Calculated properties

Mg2ScCu in I4/mmm | r2SCAN meta-GGA | atomic volume: 20 Å3/atom
Ga3Al2As5 in I-4m2 | PET-OMat-S (machine-learned potential) | atomic volume: 24 Å3/atom
FrKF2 in R-3m, -2.4% biaxial strain in the (0001) plane | GGA-PBEsol | atomic volume: 23 Å3/atom
ordered In0.75Al0.25As in #38 | GGA-PBEsol | atomic volume: 27 Å3/atom
Ca3PtAl3Sn2 in #189 | PET-OMAD-S (machine-learned potential) | atomic volume: 22 Å3/atom
layered lithium cobalt oxide | vdW-DF-C09 | atomic volume: 8 Å3/atom [experiment: volume 8.04 Å³/atom (298 K, diffraction)]
Zn6S3Te2Se in C2 | r2SCAN meta-GGA | atomic volume: 23 Å3/atom
AgCuGa2Se4 in #82, pressurized to 4 GPa | DFT-LDA | atomic volume: 21 Å3/atom
ordered Ga0.25Al0.75P0.75As0.25 in #160 | GGA-PBEsol | atomic volume: 21 Å3/atom
silicon phosphide (SiP) in #164 | DFT-LDA | atomic volume: 19 Å3/atom [experiment: SiP (Cmc21): volume 20.64 Å³/atom (293 K, diffraction)]
MgHg6Te7 in #160, -0.8% uniaxial strain parallel to [0001] | r2SCAN meta-GGA | atomic volume: 35 Å3/atom
CsRb2As in #225 | GGA-PBEsol | atomic volume: 38 Å3/atom
Ga2AlN3 in #156, +3% uniaxial strain parallel to [0001] | GGA-PBEsol | atomic volume: 11 Å3/atom
HfOI2 in #8 | HSE06+D3(BJ) | atomic volume: 23 Å3/atom
RbNaZnO2 in #12 | r2SCAN meta-GGA | atomic volume: 16 Å3/atom
Cd6Te5Se in #157 | TM | atomic volume: 33 Å3/atom
ordered Mo0.5W1.5O3 in #146 | GGA-PBEsol | atomic volume: 10 Å3/atom
TaGe in P-6m2 | DFT-LDA | atomic volume: 16 Å3/atom
K2CaI4 in #12 | r2SCAN meta-GGA | atomic volume: 42 Å3/atom
SrPbCu4O4 in #119 | HSE06 hybrid DFT | atomic volume: 15 Å3/atom
Hg3As2I2 in #2 | r2SCAN+D3(BJ) | atomic volume: 31 Å3/atom
Cd4Zn3S6Se in R3m, at 4 GPa | r2SCAN meta-GGA | atomic volume: 22 Å3/atom
SrZnCdGeSi in C2 | HSE06 hybrid DFT | atomic volume: 22 Å3/atom
barium (Ba) in #229, ε_biax = -3% in the (001) plane | PET-OMat-S (machine-learned potential) | atomic volume: 62 Å3/atom [experiment: unstrained Ba (Im-3m): volume 63.44 Å³/atom (300 K, diffraction)]